Calculated properties

compound	space group	system	functional	result	expt.
Mg$_{2}$PN$_{3}$	Cmc2$_{1}$	substitutional Re on the Mg site, 1/16 substitution	hybrid DFT (HSE06)	theoretical widest gap near the Fermi level 2.076 eV; theoretical gap between filled and empty levels 2.076 eV; net spin moment of the cell 3 μB	undoped Mg2PN3 (Cmc21): band gap = 5.3 eV (powder, N K-edge X-ray emission and absorption spectroscopy)
CdHg$_{3}$SSe$_{3}$	Amm2	-	DFT (r2SCAN)	volume 28.6 Å³ per atom	-